Compound; Space group; measured; Theory; Result
K3Cr(O2)4; I-42m; volume = 14.14 Å³/atom (173 K, diffraction); r2SCAN+U; volume 14.1 Å³/atom
Li2LuAlO4; I-42m; -; DD-r2SCANH with spin-orbit coupling; theoretical band gap Eg 8.17 eV